Q: What does HSEsol give for OCl<sub>2</sub> (I4<sub>1</sub>/amd) (pressurized to 1 GPa)?
A: The calculated minimum direct energy gap is 3.020 eV.

Q: What does BEEF-vdW give for CuAgSbO3 (Pc)?
A: The effective mass of electrons is 1.97 m_0.

As measured, BaCoS2 (P4/nmm) has an ordered moment of 3 μB (for Co, roughly, by neutron diffraction, on a powder).
Q: What does PBEsol give for tetragonal BaCoS<sub>2</sub>?
A: The density of states within about 0.2 eV of the Fermi energy is 0.722 states/eV per atom, the DOS spin polarization near E<sub>F</sub> is -4.34 % and the maximum site-projected spin moment is 0.091 μ_B.

Task: estimate the r2SCAN result for Co<sub>2</sub>AgCu (Pmma).
Answer: calculated bandgap 0.00 eV

Task: estimate the r2SCAN result for CrB2 (R-3m) (+2.4% biaxial strain in the (10-10) plane).
Answer: density of states within about 0.2 eV of the Fermi energy 0.396 states/eV per atom, energy relative to the unstrained structure 19.43 meV per atom and avg. in-plane stress (+ = tension) 16.03 GPa

Task: estimate the r2SCAN result for Ti<sub>2</sub>Al (Cmcm).
Answer: cell volume per atom 16.5 Å^3/atom

Q: What does PBEsol+D3(BJ) give for rhombohedral UCdO<sub>4</sub> (+4.5% isotropic strain within the (0001) plane) (remark: without LO-TO splitting)?
A: The highest Γ-point phonon frequency is 674 cm⁻¹.

Experimentally, unstrained MnMoO4 (C2/m) has a volume of 14.23 Å³/atom (diffraction).
Q: What does PBEsol give for wolframite-type MnMoO4 (P2/c) (-2.25% biaxial strain in the (001) plane)?
A: The cell volume per atom is 10.6 Å^3/atom.

Q: What does SOGGA give for MgCdSe<sub>2</sub> (Amm2) (+1% equibiaxial strain in (100), other strain components zero)?
A: The absorption edge at α = 10 μm⁻¹ is 2.799 eV, the reflectance R at λ = 589 nm is 21.66 %, the optical constant n at 589 nm is 2.723, the optical extinction coefficient at a wavelength of 589 nm is 0.204, the optical constant n at 193 nm is 2.349 and the optical extinction coefficient at a wavelength of 193 nm is 2.000.

Task: estimate the HSE06 result for BaPbAl<sub>4</sub>S<sub>8</sub> (P422).
Answer: calculated bandgap 4.05 eV

Task: estimate the HSE06 result for BaYCu<sub>2</sub>Ga<sub>2</sub> (P-3m1).
Answer: calculated bandgap 0.00 eV

Q: What does SevenNet-l3i5 (machine-learned potential) give for MnFe6Co (P4/mmm) (-0.75% uniaxial strain along [001])?
A: The energy relative to the unstrained structure is 0.080 meV per atom and the σ<sub>uniaxial</sub> (tensile > 0) is -0.296 GPa.

Q: What does r2SCAN give for Ga4Al2As3Bi3 (P3m1) (+5.4% shear strain between [11-20] and [0001])?
A: The mean nearest-neighbour distance is 2.538 Å, the minimum first-shell distance around Bi is 2.650 Å and the longest Bi bond length in the first coordination shell is 2.748 Å.

Q: What does PBEsol give for CrMg<sub>6</sub> (Fm-3m) (remark: not the ground state)?
A: The density of states within about 0.2 eV of the Fermi energy is 0.535 states/eV per atom, the Hill-averaged shear modulus G<sub>H</sub> is 20.46 GPa, the isotropic Young's modulus in the Voigt–Reuss–Hill (VRH) scheme is 51.96 GPa, the elastic stiffness constant C<sub>11</sub> is 49.94 GPa, the elastic stiffness constant C<sub>12</sub> is 31.40 GPa and the elastic stiffness constant C<sub>44</sub> is 34.50 GPa.

Task: estimate the r²SCAN-L result for SrScAg<sub>2</sub>Ga<sub>2</sub> (P-3m1) (uniaxial strain ∥ [0001]: +0.75%).
Answer: density of states within about 0.2 eV of the Fermi energy 0.520 states/eV per atom, energy relative to the unstrained structure 0.242 meV per atom and σ<sub>uniaxial</sub> (tensile > 0) 0.627 GPa

Q: What does PBEsol give for A15 Ta<sub>3</sub>Au (-3% isotropic strain within the (111) plane)?
A: The density of states within about 0.2 eV of the Fermi energy is 1.269 states/eV per atom, the energy relative to the unstrained structure is 21.17 meV per atom and the avg. in-plane stress (+ = tension) is -7.364 GPa.

Q: What does PBEsol give for Sn<sub>8</sub>GePb<sub>7</sub> (P-4) (-2.4% isotropic strain within the (110) plane)?
A: The density of states within about 0.4 eV of the Fermi energy is 0.203 states/eV per atom and the avg. in-plane stress (+ = tension) is -1.443 GPa.

Task: estimate the HSE06 result for CsLiGeF<sub>6</sub> (P312).
Answer: calculated bandgap 8.47 eV

Task: estimate the LDA result for Al<sub>2</sub>GaPAs<sub>2</sub> (Imm2) (+6.75% shear, axes [100] and [001]) (remark: doubtful: the differences between the cells may be largely numerical noise or rounding).
Answer: effective mass of electrons 0.32 m_0

Q: What does MACE-MPA-0 (machine-learned potential) give for famatinite-type Cu<sub>3</sub>AsSe<sub>4</sub> (+1.5% isotropic strain within the (110) plane)?
A: The cell volume per atom is 22.6 Å^3/atom.

Task: estimate the r²SCAN-L result for BaBi<sub>2</sub>Al<sub>2</sub>O<sub>7</sub> (R32).
Answer: calculated bandgap 3.53 eV

Task: estimate the r2SCAN result for TiFe<sub>2</sub>Cd (P4/mmm) (remark: doubtful).
Answer: elastic stiffness constant C<sub>12</sub> 93.22 GPa, elastic stiffness constant C<sub>13</sub> 76.16 GPa, elastic stiffness constant C<sub>33</sub> 147.9 GPa, elastic stiffness constant C<sub>44</sub> 64.61 GPa, maximum site-projected spin moment 2.723 μ_B and Poisson's ratio (Voigt–Reuss–Hill average) 0.287

Q: What does r2SCAN give for Rh<sub>8</sub>Cu (I4/mmm) (remark: doubtful: it includes the strain energy of another functional's geometry)?
A: The formation energy per atom is 0.06 eV per atom.

Task: estimate the LDA result for InCoS<sub>2</sub> (P6<sub>3</sub>/mmc) (remark: doubtful: it includes the strain energy of another functional's geometry).
Answer: formation energy per atom -0.52 eV per atom

Q: What does PBEsol give for FeNi<sub>5</sub> (P4/mmm)?
A: The formation energy per atom is -0.02 eV per atom.

Q: What does PET-OMAD-S (machine-learned potential) give for Zr<sub>3</sub>Ti<sub>3</sub>C<sub>2</sub>N<sub>4</sub> (Pmm2) (uniaxial strain ∥ [010]: +1.2%)?
A: The cell volume per atom is 10.9 Å^3/atom.

Task: estimate the HSE06 result for Ta5Nb4 (Fmmm) (-2.25% uniaxial strain along [010]).
Answer: density of states within about 0.2 eV of the Fermi energy 1.075 states/eV per atom, energy relative to the unstrained structure 5.016 meV per atom and σ<sub>uniaxial</sub> (tensile > 0) -3.618 GPa

Q: What does MACE-MPA-0 (machine-learned potential) give for MgFe<sub>2</sub>B<sub>2</sub> (I4/mmm) (remark: not the ground state)?
A: The Hill-averaged shear modulus G<sub>H</sub> is 66.28 GPa, the isotropic Young's modulus in the Voigt–Reuss–Hill (VRH) scheme is 171.8 GPa, the elastic stiffness constant C<sub>11</sub> is 202.3 GPa, the elastic stiffness constant C<sub>12</sub> is 141.9 GPa, the elastic stiffness constant C<sub>13</sub> is 95.45 GPa and the elastic stiffness constant C<sub>33</sub> is 198.2 GPa.

Task: estimate the PBEsol result for LaWO<sub>4</sub> (C2/c) (+2% isotropic strain within the (010) plane).
Answer: cell volume per atom 13.6 Å^3/atom

Q: What does r2SCAN give for Ga<sub>3</sub>Al<sub>5</sub>N<sub>7</sub>As (P3m1)?
A: The cell volume per atom is 12.4 Å^3/atom.

Q: What does LDA give for SrAg<sub>2</sub>F<sub>8</sub> (I422)?
A: The effective mass of electrons is 3.05 m_0.

Task: estimate the PET-OMat-S (machine-learned potential) result for Ni<sub>2</sub>AgSn<sub>2</sub> (P3m1) (remark: without LO-TO splitting).
Answer: highest Γ-point phonon frequency 230 cm⁻¹